Computed values

[LDA] KAgH2O2 [Pma2]: mean atomic volume = 10.7 Å³/atom
[GGA-PBEsol] LiInSe2 [Pna21], -2% biaxial strain in the (010) plane: conduction-band effective mass = 0.21 m0
[GGA-PBEsol] HfNbP2 [P-3m1], P-3m1 order with 25% unlike pairs: density of states within about 0.4 eV of the Fermi energy = 0.463 states/eV per atom, energy relative to the P6̄m2 ordering = 11.63 meV per atom
[LDA] rhombohedral Ge₂BiSbTe₅ [No. 160], under biaxial strain of -1.6% in the (0001) plane: total energy per atom referenced to zero strain = 4.221 meV per atom, average in-plane stress (tensile positive) = -1.387 GPa
[GGA-PBE] half-Heusler VRuSb [F-43m]: ρ = 8.265 g/cc, mean nearest-neighbour (NN) spacing = 2.614 Å, length of lattice vector a = 6.037 Å, mean distance between the vanadium site and the 4 closest atoms = 2.614 Å; vs measured: a = 6.065 Å (experimental value quoted from Evers et al.)
[r²SCAN] orthorhombic ordered NaTa₀.₅Nb₀.₅O₃ [No. 25] (remark: doubtful): conduction-band effective mass = 0.45 m0
[MACE-MPA-0 (machine-learned potential)] monoclinic Cr3Se4 [C2/m], -2% uniaxial strain along [010]: total energy per atom referenced to zero strain = 2.349 meV per atom, longitudinal stress in uniaxial tension (+) or compression (−) = -1.873 GPa
[r²SCAN] hexagonal Au₂Ba [No. 191] (remark: doubtful): density of states within about 0.2 eV of the Fermi energy = 0.283 states/eV per atom